Calculated properties

crystal  symmetry  case  theory  remark  result  experiment
GaAlN2  Cm  neutral Ga vacancy (site 1 of 3), 24-atom cell  r²SCAN  -  cell spin magnetic moment 3 μB; maximum site-projected spin moment 0.549 μB  -
SnHfS2Se2  P2/m  nanosheet, 1-layer slab  rev-vdW-DF2  -  average DOS within approximately ±0.2 eV of the Fermi level 0.201 states/eV per atom  -
ZnMg3SiGeO8  P3m1  -  GGA-PBEsol  -  GH 45.52 GPa; Hill-averaged Young's modulus 121.6 GPa; max. Γ phonon freq. (computed cell) 936.2 1/cm; E_mix (ref. Mg3ZnSi2O8 and Mg3ZnGe2O8, both P-3m1) 0.769 meV per atom; Poisson's ratio (Voigt–Reuss–Hill average) 0.336; vL (polycrystal) 6.740 km/s  -
ZrCo2Si2  I4/mmm  Sb-on-Si substitution (Sb_Si), 1 out of 10  GGA-PBE  -  average DOS within approximately ±0.4 eV of the Fermi level 0.606 states/eV per atom  -
SnGeO4  P-42_1m  -  revTPSS  doubtful: it includes the strain energy of another functional's geometry  formation energy -1.71 eV per atom  -
zinc metastannate (ZnSnO3)  R32  neutral Zn on the Sn site (Zn_Sn), 40-atom supercell  GGA-PBEsol  -  avg. 1NN radial relaxation around the defect (+ outward, − inward) 0.017 angstrom; maximum host-atom displacement Δr_max 0.125 angstrom  -
Ga3In2P5 (11-20) surface  R3m  film 4.0 angstroms in thickness  DFT-LDA  -  electron affinity 3.86 eV  -
PdTe2  P-3m1  (10-10) surface, 7.1 Å film  RPBE  doubtful: it includes the strain energy of another functional's geometry  specific surface energy 0.09 J m-2  -
MoIrO5 (010) surface  Amm2  film 9.8 angstroms in thickness  r²SCAN  -  work function Φ 5.34 eV  -
AlGaP2  R3m  -  PET-MAD-S 1.6 (machine-learned potential)  -  mean atomic volume 20.4 A^3/atom  -
pseudobrookite-type magnesium dititanate (001) surface  -  film 10.0 angstroms in thickness  GGA-PBEsol  -  specific surface energy 1.29 J m-2  -
thorium germanate (ThGeO4)  I4_1/amd  -  rVV10  doubtful: it includes the strain energy of another functional's geometry  formation energy -2.94 eV per atom  -
AlHf4ScN2  P-6m2  -  SevenNet-l3i5 (machine-learned potential)  -  mean atomic volume 16.5 A^3/atom  -
InSbSeTe2  R3m  -  DFT-LDA  -  softest optical mode frequency at q = 0 (negative if unstable) 44.35 1/cm  -
PtSeTe  P3m1  (11-20) surface, 7.8 Å film  GGA-PBE  -  average DOS within approximately ±0.2 eV of the Fermi level 0.703 states/eV per atom  -
zinc-blende SiGe  -  neutral Si on the Ge site (Si_Ge), 32-atom supercell  r²SCAN  -  avg. 1NN radial relaxation around the defect (+ outward, − inward) -0.034 angstrom; maximum host-atom displacement Δr_max 0.034 angstrom  -
WSSe  R3m  nanosheet, 1-layer slab  MS2  -  calculated VBM–CBM gap 1.85 eV  WSSe (R3m): optical gap 1.84 eV (film, 1 layer, photoluminescence band centre)
gamma-triphosphorus pentanitride  Imm2  -  PBE0@PBE  -  calculated VBM–CBM gap 4.90 eV  P3N5 (amorphous): optical gap 5.1 eV (film, approximate value)
Si3Ge2Sn  P3m1  (11-20) surface, 8.0 Å film, hydrogen-capped  GGA-PBEsol  -  γ (relative to bulk and molecular H2) 0.176 J m-2  -
carbon (C)  Fmmm  nanosheet, 4-layer  r2SCAN+rVV10  -  cleavage energy Ecl 0.40 J m-2  -
Sn2CuAu (10-10) surface  P-3m1  film 3.7 angstroms in thickness  GGA-PBEsol  -  specific surface energy 0.70 J m-2  -
MoTa5C6  C2/m  -  GGA-PBEsol  -  average DOS within approximately ±0.4 eV of the Fermi level 0.346 states/eV per atom  -
GaIn3Se4  P3m1  Te-on-Se substitution (Te_Se) (site 4 of 4), 1 out of 16  SevenNet-l3i5+D3(BJ) (machine-learned potential)  -  substitutional energy 0.47 eV  -
β-gallium(II) sulfide  -  nanosheet, 1-layer slab  PBE+D3  -  ionisation energy 6.28 eV  GaS (P63/mmc): ionisation energy 6.5 eV (ultraviolet photoemission in ultrahigh vacuum)